First-principles data

* K2PtBr4 (space group P4/mmm), -1% biaxial strain in the (001) plane: DFT (PBEsol) electron band mass 0.65 m_e
* löllingite (FeAs2), ε_[100] = +1.5%, uniaxial: DFT (PBEsol) (remark: without LO-TO splitting) maximum zone-center phonon frequency (no LO-TO splitting) 334 cm⁻¹
* antifluorite K2Te: PET-OMAD-S (machine-learned potential) longitudinal sound velocity v_l (polycrystalline) 2.896 km/s, polycrystalline transverse sound velocity 1.607 km/s, Θ_D (elastic) 150.8 K
* wurtzite AlN (space group P63mc), +1.2% biaxial strain in the (0001) plane: PET-OMAD-S (machine-learned potential) average κ_L at room temperature 243.1 W m⁻¹ K⁻¹, lattice thermal conductivity perpendicular to the c axis at room temperature 248.5 W m⁻¹ K⁻¹, c-axis component of the lattice thermal conductivity tensor at room temperature 232.2 W m⁻¹ K⁻¹, directionally averaged lattice thermal conductivity at room temperature without isotope scattering 243.3 W m⁻¹ K⁻¹ [lab value: unstrained AlN (2H, P63mc): thermal conductivity = 2.85 W/(cm K); unstrained AlN (P63mc): thermal conductivity = 285 W/(m K) (295 K); unstrained AlN (wurtzite, P63mc): thermal conductivity = 2.85 W/(cm K), or 285 W/(m K) (300 K, highest measured value)]
* fluorite-type Al2Pt (space group Fm-3m), biaxially strained by +1.6% in the (110) plane: DFT (PBEsol) atomic volume 17.3 Å3/atom [lab value: unstrained Al2Pt (Fm-3m): volume = 17.20 Å³/atom (diffraction)]
* SnLiP (space group P4/nmm): DFT (PBEsol) (remark: without LO-TO splitting) maximum zone-center phonon frequency (no LO-TO splitting) 345 cm⁻¹
* Ti3NbN4 (space group Cmmm): MACE-MPA-0 (machine-learned potential) Hill shear modulus 141.9 GPa, aggregate Young's modulus Y (VRH) 360.7 GPa, Poisson's ratio (Voigt–Reuss–Hill average) 0.271, longitudinal sound velocity v_l (polycrystalline) 8.566 km/s, polycrystalline transverse sound velocity 4.801 km/s, Θ_D (elastic) 741.8 K
* half-Heusler NbRuSb (space group F-43m): DFT (PBEsol) a-axis lattice constant 6.122 Å, density 9.140 g/cm^3, mean NN distance 2.651 Å, avg. distance from Ru to its 8 NNs 2.651 Å [lab value: a = 6.137 Å (experimental value quoted from Evers et al.)]
* hexagonal ReB2 (space group P63/mmc): PET-OMAD-S (machine-learned potential) minimum optical phonon frequency ω_min at the Γ point (imaginary modes negative) 146.7 cm⁻¹
* zinc-blende GaAs (space group F-43m), at 2 GPa: DFT (PBE) computed min. direct gap 0.280 eV [lab value: GaAs (F-43m) at ambient pressure: band gap = 1.43 eV (bulk)]
* Pb3MgS4 (space group Pm-3m): DFT (PBEsol) density 6.667 g/cm^3, mean NN distance 2.889 Å, a-axis lattice constant 5.777 Å, avg. distance from Pb to its 6 NNs 2.889 Å, avg. distance from Mg to its 6 NNs 2.889 Å
* LiI (space group Fm-3m), at 2 GPa: PBE0@PBE computed band gap E_g 6.03 eV [lab value: LiI (NaCl structure, Fm-3m) at ambient pressure: band gap = 6.1 eV]
* antifluorite Li2S (space group Fm-3m), at 20 GPa: PET-OMAD-S (machine-learned potential) Hill shear modulus 54.38 GPa, aggregate Young's modulus Y (VRH) 142.4 GPa, single-crystal elastic constant C11 185.7 GPa, single-crystal elastic constant C12 94.32 GPa, single-crystal elastic constant C44 61.09 GPa, Poisson's ratio (Voigt–Reuss–Hill average) 0.310
* TaW2 (space group I4/mmm): EAM (force field) Hill shear modulus 120.5 GPa, aggregate Young's modulus Y (VRH) 313.6 GPa, single-crystal elastic constant C11 402.4 GPa, single-crystal elastic constant C12 192.7 GPa, single-crystal elastic constant C13 193.2 GPa, single-crystal elastic constant C33 400.8 GPa
* ordered Cd0.5Hg0.5Te (space group R3m): PET-OMAD-S (machine-learned potential) (remark: without LO-TO splitting) maximum zone-center phonon frequency (no LO-TO splitting) 143 cm⁻¹
* MoSiAs (space group P4/nmm): PET-OMAD-S (machine-learned potential) single-crystal elastic constant C44 85.68 GPa, Poisson's ratio (Voigt–Reuss–Hill average) 0.317, longitudinal sound velocity v_l (polycrystalline) 5.860 km/s, polycrystalline transverse sound velocity 3.033 km/s, Θ_D (elastic) 409.2 K